Simulation summary

87R-SiC ((0001) in-plane biaxial strain of +1.6%) was studied in DFT-HSE06, where its calculated lowest direct band-gap energy E_dir equals 4.080 eV, its strain energy equals 10.00 meV per atom and its half-trace of the in-plane stress tensor (compression negative) equals 9.445 GPa. Experiment gives unstrained SiC (3C, F-43m) a smallest direct gap of 6.0 eV (298 K). Within DFT-r2SCAN, Cu2CdGeS3Se (space group Cm, #8) is found to have a calculated lowest direct band-gap energy E_dir of 0.614 eV. InGeS3 (space group C2/m, #12) was studied in rev-vdW-DF2, where its calculated lowest direct band-gap energy E_dir equals 0.835 eV. Within DFT-HSE06, Cd2Hg2STe3 (space group P3m1, #156) is found to have a calculated lowest direct band-gap energy E_dir of 0.239 eV. Pb2ZrO4 (space group I4/mmm, #139) (12 GPa) was studied in DFT-PBEsol, where its calculated lowest direct band-gap energy E_dir equals 1.783 eV. Within DFT-HSE06, Ga4Al3N3As4 (space group Imm2, #44) ((010) in-plane biaxial strain of +1%) is found to have a calculated lowest direct band-gap energy E_dir of 0.535 eV. Within r2SCAN+D4, CSe2 (space group Cmce, #64) (4 GPa) is found to have a calculated lowest direct band-gap energy E_dir of 1.540 eV. C10H8Br2Cl2N2Pt (space group P-1, #2) (4 GPa) was studied in HSE06+D3(BJ), where its calculated lowest direct band-gap energy E_dir equals 2.922 eV. AuGaS2 (space group I-42d, #122) was studied in DFT-HSE06, where its calculated lowest direct band-gap energy E_dir equals 1.046 eV and its harmonic average of the effective mass of holes over crystal directions equals 0.363 m₀. Within DFT-HSE06, Si3H12AlN (space group R3m, #160) is found to have a calculated lowest direct band-gap energy E_dir of 5.561 eV. Within DFT-HSE06, cubic CaSiO3 perovskite (space group Pm-3m) (at 3 GPa) is found to have a calculated lowest direct band-gap energy E_dir of 7.119 eV and a harmonic average of the effective mass of holes over crystal directions of 0.851 m₀. tetragonal WO3 (space group P4/ncc, #130) was studied in DFT-HSE06 (remark: doubtful: the cell's symmetry or starting geometry may have kept it from a lower structure), where its calculated lowest direct band-gap energy E_dir equals 1.699 eV and its median of the energy distribution of optical transitions equals 5.757 eV. As measured, WO3 (P21/c) has a smallest direct gap of 3.5 eV (direct optical gap, photoelectrochemical). CuNbO3 (space group C2/m, #12) was studied in DFT-HSE06, where its calculated lowest direct band-gap energy E_dir equals 2.344 eV. When it is measured, the smallest direct gap is 2.09 eV (powder, diffuse reflectance). Within DFT-HSE06, CsKGe2H6 (space group Pm, #6) (with the lattice vectors of RbKGe2H6) is found to have a calculated lowest direct band-gap energy E_dir of 3.290 eV, a GH of 6.86 GPa, a Hill-averaged Young's modulus of 17.81 GPa, a Poisson's ratio νH in the Hill approximation of 0.298, a polycrystalline P-wave velocity of 2.861 km/s and a shear sound speed (polycrystalline) of 1.535 km/s. BeMnS2 (space group I-42d, #122) (1.5 GPa) was studied in WC, where its calculated lowest direct band-gap energy E_dir equals 1.642 eV. Within DFT-HSE06, KAsO3 (space group Immm, #71) is found to have a calculated lowest direct band-gap energy E_dir of 5.192 eV. Within DFT-HSE06, Sn2ZnO2Cl2 (space group C2/m) is found to have a calculated lowest direct band-gap energy E_dir of 3.535 eV. Within evGW0@r2SCAN, SrCu6F8 (space group R-3, #148) ((0001) in-plane biaxial strain of +1.5%) is found to have a calculated lowest direct band-gap energy E_dir of 1.991 eV. rock-salt MgS (space group Fm-3m) was studied in evGW@r2SCAN, where its calculated lowest direct band-gap energy E_dir equals 6.061 eV. Within rMS-RPBEl, HfPt2S2Se4 (space group P3m1) (at 0.5 GPa) is found to have a calculated lowest direct band-gap energy E_dir of 1.007 eV. SrZrSe3 (space group Pnma, #62) (uniaxially strained by -1% along [001]) was studied in DFT-HSE06, where its calculated lowest direct band-gap energy E_dir equals 0.926 eV. Within PBEsol+D3(BJ), In2Ga4TeS3Se2 (space group Cm, #8) (sheared by +3% between the [010] and [001] axes) is found to have a calculated lowest direct band-gap energy E_dir of 1.183 eV. CaTiPb2O6 (space group F-43m) was studied in DFT-HSE06, where its calculated lowest direct band-gap energy E_dir equals 3.557 eV. Within HSE12s, Cd2Zn2SSe3 (space group R3m, #160) is found to have a calculated lowest direct band-gap energy E_dir of 1.735 eV.